Measurements on YN (Fm-3m) find a formation enthalpy of -299.2 kJ/mol (cubic, 298 K).
Task: estimate the DFT-PBE result for rocksalt yttrium nitride (space group Fm3̄m, no. 225).
Answer: heat of formation -1.71 eV per atom

Q: What does DFT-PBEsol give for gadolinium monosilicide (space group Pnma, no. 62)?
A: The spin moment per Gd atom is 7.03 μ_B.

In experiments on MgF2 (P42/mnm), the electronic permittivity is 1.9 (rutile).
Q: What does r2SCAN with independent particles and G0W0's gap give for rutile MgF2 (space group P42/mnm) (on the r2SCAN structure)?
A: The ion-clamped dielectric constant is 1.77.

Experimentally, BaEu2ZnO5 (Pnma) has a = 12.536, b = 5.791, c = 7.179 Å (powder X-ray Rietveld refinement, on the paper's own axes).
Q: What does PBE0 give for BaEu₂ZnO₅ (barium europium zinc oxide) (space group Pnma, no. 62)?
A: The a-axis lattice constant is 12.504 Å, the lattice parameter b is 5.770 Å and the length of lattice vector c is 7.192 Å.

Measurements on RhGe (Pnma) find a = 5.7, b = 3.25, c = 6.48 Å (diffraction, on the paper's own axes).
Task: estimate the r2SCAN0 result for MnP-type rhodium germanide.
Answer: a-axis lattice constant 5.640 Å, lattice parameter b 3.221 Å and length of lattice vector c 6.432 Å

Q: What does r2SCANh give for francisite (BiCu₃O₂(SeO₃)₂Cl)?
A: The magnetic moment per atom is 0.20 Bohr magnetons per atom.

Experiment gives SrGeO3 (C2/c) a volume of 15.91 Å³/atom (293 K, diffraction).
Q: What does MS2 give for strontium germanate (space group Pm3̄m, no. 221)?
A: The atomic volume is 10.9 A^3/atom.

Experimentally, InBr (Cmcm) has a = 4.46, b = 12.39, c = 4.73 Å (diffraction, on the paper's own axes).
Task: estimate the revPBE result for InBr (space group Cmcm) (remark: it relaxed far from the starting structure).
Answer: a-axis lattice constant 4.819 Å, lattice parameter b 18.876 Å and length of lattice vector c 4.826 Å